Simulation summary

* intermetallic Mg5NiZn4 (P4/mmm, No. 123): PBEsol V/N 16.3 Å³/atom
* TiNb2Ni3Cu3Al3 (Imm2, No. 44): r²SCAN V/N 13.3 Å³/atom
* coesite (silicon(IV) oxide): r²SCAN V/N 11.5 Å³/atom [expt.: volume 11.39 Å³/atom (diffraction)]
* intermetallic TaTi5In2 (I4/mmm, No. 139): PET-OMAD-S (machine-learned potential) V/N 17.7 Å³/atom
* cobalt platinum boride (CoPtB2) (C2/m, No. 12): r²SCAN V/N 9.3 Å³/atom
* Cd6S5Se (C222, No. 21): HISS V/N 25.6 Å³/atom
* InAl3As3Bi (Cm, No. 8): HSE06 V/N 26.3 Å³/atom
* scandium bismuth selenide (Sc6BiSe3) (P21/m, No. 11): r²SCAN+rVV10 V/N 22.4 Å³/atom
* CaMg5InGa (C2/c): HISS V/N 23.9 Å³/atom
* manganese distannide (I4/mcm, No. 140): PBEsol V/N 18.7 Å³/atom [expt.: volume 20.13 Å³/atom (diffraction)]
* C14 TiCr2 (P63/mmc, No. 194): PBEsol V/N 13.0 Å³/atom [expt.: volume 14.05 Å³/atom (diffraction)]
* orthorhombic LaInO3 (Pnma): r²SCAN V/N 14.1 Å³/atom [expt.: volume 13.97 Å³/atom (295 K, diffraction)]
* double perovskite Sr2ScSbO6 (P21/c, No. 14): HSE06 V/N 13.0 Å³/atom
* niobium tin platinum telluride (NbSn2PtTe8) (P2/m, No. 10): SCAN+rVV10 V/N 29.1 Å³/atom
* intermetallic Ag4Cu (P4/nmm, No. 129): r²SCAN+D3(BJ) V/N 15.8 Å³/atom
* cesium potassium sodium selenide (CsKNa2Se2) (P21/m, No. 11): MACE-MPA-0 (machine-learned potential) V/N 32.3 Å³/atom
* lanthanum cobalt rhodium oxide (La2CoRhO6) (R-3, No. 148): r²SCAN V/N 12.1 Å³/atom
* intermetallic Zr4ZnGa (P4/mcc, No. 124): PBEsol V/N 19.5 Å³/atom
* Nb3V5Pd (Imm2): r²SCAN V/N 15.1 Å³/atom
* C40 vanadium disilicide: PET-OMat-S (machine-learned potential) V/N 12.8 Å³/atom [expt.: volume 12.82 Å³/atom (diffraction)]
* PdTl2 (I4/mcm): PET-OMat-S (machine-learned potential) V/N 23.7 Å³/atom [expt.: volume 21.58 Å³/atom (diffraction)]
* indium gallium aluminum phosphide (InGaAlP3) (Cc, No. 9): PET-OMat-S+D3(BJ) (machine-learned potential) V/N 21.8 Å³/atom
* intermetallic Pd2InPb3 (Fmm2, No. 42): PBEsol V/N 22.1 Å³/atom
* hafnium titanium molybdenum nitride (HfTi2MoN4) (P2/m, No. 10): PBEsol V/N 10.0 Å³/atom
* intermetallic VNi3 (Pmmn, No. 59): LDA V/N 10.4 Å³/atom [expt.: VNi3 (I4/mmm): volume 11.31 Å³/atom (diffraction)]
* tantalum niobium nitride (TaNbN) (P-3m1, No. 164): r²SCAN V/N 13.5 Å³/atom
* FeCo3Ga2 (P4/mmm): PBEsol V/N 11.3 Å³/atom
* intermetallic Fe2Co3 (R-3m, No. 166): MACE-MPA-0 (machine-learned potential) (remark: not the ground state) V/N 11.5 Å³/atom
* orthorhombic perovskite scandium orthoaluminate: r²SCAN V/N 9.3 Å³/atom [expt.: volume 9.30 Å³/atom (diffraction)]
* barium lead zirconium oxide (BaPbZr2O6) (R3, No. 146): HSE06 V/N 16.6 Å³/atom
* Co2In2SnSb (Cm): PET-OMat-S (machine-learned potential) V/N 19.9 Å³/atom
* rock-salt TaC (Fm-3m): r²SCAN V/N 11.1 Å³/atom [expt.: volume 11.04 Å³/atom (diffraction)]